Calculated properties

crystal & symmetry & case & functional & remark & theoretical VBM–CBM gap [eV] & measured \\
\hline
ordered Al$_{0.5}$Ga$_{0.5}$N & P$\bar{4}$m2 & 3:3 superlattice & GLLB-SC & - & 4.23 & - \\
YScAl$_{6}$ & P$\bar{6}$m2 & - & GGA-PBEsol & - & 0.00 & - \\
Mn$_{2}$VO$_{4}$ & C2/m & at the lattice parameters of Zn$_{2}$VO$_{4}$ & HSE & doubtful & 1.87 & - \\
NbSnS$_{2}$Se$_{2}$ & P$\bar{6}$m2 & under 2 GPa & TPSS & - & 0.00 & - \\
K$_{2}$TaSCl$_{5}$ & I4mm & - & r²SCAN & - & 2.52 & - \\
Mg$_{3}$Zn$_{3}$S$_{2}$Te$_{3}$Se & Cm & -1% [010] uniaxial strain & N12-SX & - & 2.52 & - \\
delafossite AgAlO$_{2}$ & R$\bar{3}$m & - & ωB97X & - & 7.96 & optical gap 3.6 eV (powder, diffuse reflectance) \\
InGaAs2O8 & P-1 & on the lattice of InGaSb2O8 & LDA & doubtful: the gap is so narrow that the bands may be crossed or inverted & 0.08 & - \\
Cd$_{4}$SnTe$_{5}$ & R3m & at the lattice parameters of Cd$_{4}$ZnTe$_{5}$ & LDA & - & 0.46 & - \\
BiAlF$_{6}$ & R$\bar{3}$ & under 12 GPa & DD-r2SCANH+SOC & - & 8.15 & - \\
Ge$_{2}$Si & I4$_{1}$/amd & +1% biaxial strain parallel to (110) & LDA & - & 0.27 & - \\
LiSr$_{4}$B$_{3}$N$_{6}$ & Im$\bar{3}$m & at the lattice parameters of LiCa$_{4}$B$_{3}$N$_{6}$ & optB88-vdW & - & 2.43 & - \\
Nb$_{3}$Cu$_{2}$ & I4/mmm & under 4 GPa & HISS & - & 0.00 & - \\
Cd$_{2}$Zn$_{5}$S$_{4}$Se$_{3}$ & R3m & - & HSE & - & 1.70 & - \\
AgZn$_{3}$ & I4/mmm & at the lattice parameters of PdZn$_{3}$ & HSE & - & 0.00 & unstrained Ag0.25Zn0.75 (alloy, P63/mmc): band gap 0 eV (a metal, no gap) \\
SrMg$_{2}$AsP & P$\bar{3}$m1 & 2:2 superlattice & B1WC & - & 2.04 & - \\
Bi$_{2}$Se$_{3}$ & P$\bar{3}$m1 & - & HSE03 & - & 0.83 & Bi2Se3 (tetradymite type, R-3m): band gap 0.28 eV \\
MgTiIrGa & F$\bar{4}$3m & - & B3LYP & - & 1.98 & - \\
Zr$_{2}$TiPdSi$_{4}$ & Pm & - & HSE & - & 0.00 & - \\
ZrPtNiGa & P-6m2 & - & r²SCAN & - & 0.00 & - \\
ordered Ba$_{0.5}$Ca$_{0.5}$As & P$\bar{6}$m2 & -1% [1$\bar{1}$00] uniaxial strain & HSE & - & 0.49 & - \\
rock-salt TaC & Fm$\bar{3}$m & shear strain of +1.5% between the [001] and [110] directions & GGA-PBEsol & - & 0.00 & - \\
Cs$_{5}$CuO$_{2}$Te & P4/mmm & - & LAK & - & 0.64 & - \\
chalcopyrite AgAlS$_{2}$ & - & - & HSE & - & 2.85 & band gap 3.13 eV (chalcopyrite) \\
ScTlSnBr$_{6}$ & P312 & - & HSE & - & 3.50 & - \\
MgO & P6$_{3}$/m & - & GGA-PBEsol & - & 3.21 & MgO (Fm-3m): band gap 7.6 eV \\
Ag$_{6}$TeSe$_{6}$ & R$\bar{3}$m & - & HISS & - & 0.00 & - \\
ThCdNAs & R$\bar{3}$m & -0.75% [11$\bar{2}$0] uniaxial strain & revPBE0+SOC & - & 1.55 & - \\
SbTeS$_{2}$ & P1 & at the lattice parameters of AsTeS$_{2}$ & HISS & - & 1.24 & - \\
rhombohedral ScCuO$_{2}$ & - & -3.6% [0001] uniaxial strain & HSE & - & 3.58 & unstrained ScCuO2 (3-layer polytype, R-3m): optical gap 3.88 eV (powder, UV-vis absorption spectra) \\
ScZn$_{3}$InO$_{6}$ & R3m & under 2 GPa & PBEsol+U & - & 1.96 & - \\
HgTaPd & P4/nmm & - & r²SCAN & - & 0.00 & - \\